formula	symmetry	case	functional	computed band gap [eV]	experiment
niobium tetratelluride	P4/mcc, tetragonal	+1.5% equibiaxial strain in (100), other strain components zero	PBEsol+DMFT	0.0	unstrained NbTe4 (P4/mcc): band gap 0 eV (metallic, no gap)
CaMgP2Se3Te3	P1, triclinic	-	M06-SX	2.5	-
ordered Zn0.75Hg0.25S0.75Te0.125Se0.125	Imm2, orthorhombic	+1.6% (001) biaxial strain	DFT (PBEsol)	0.6	-
ordered SnMoSe1.5Te2.5	Cm, monoclinic	at p = 8 GPa	rev-vdW-DF2	0.0	-
CuInPd2	P4/mmm, tetragonal	-1% (110) biaxial strain	HSE06 hybrid DFT	0.0	-
copper(I) tetrabromoaluminate	I-4, tetragonal	-	B1WC	4.0	CuAlBr4 (P-42c): optical gap 4.39 eV (powder, diffuse reflectance onset)
rhombohedral perovskite LaNiO3	-	+1.5% (0001) biaxial strain	HSE06 hybrid DFT	0.0	unstrained LaNiO3 (R-3c): band gap 0 eV (a metal, no gap)
AuV	P4/mmm, tetragonal	-	OFR2	0.0	-
As4Ba3Bi	Immm, orthorhombic	+2.25% strain along [001], no Poisson relaxation	BEEF-vdW	0.0	-
Cr2Ge2Sc	I4/mmm, tetragonal	-0.5% (001) biaxial strain	HSEsol	0.0	-
Nb2Mo3Se10	Cm	at 1 GPa	GFN1-xTB (tight binding)	0.0	-
ordered LiSn0.5Ge0.5S2	Cm, monoclinic	-	HSE06 hybrid DFT	2.7	-
AlMg2Y3	P-3m1, trigonal	at the lattice parameters of Mg2Y3In	HSE06 hybrid DFT	0.0	-
Mg2Pd3Pt9Sc2	Cm, monoclinic	Cm ordered phase, 42% dissimilar pairs	HSE06 hybrid DFT	0.0	-
ordered Hg0.2Zn0.8S0.6Se0.4	Imm2, orthorhombic	-	HSE06 hybrid DFT	1.8	-
Ge2S3Se	Cm	-	evGW0@r2SCAN	3.7	-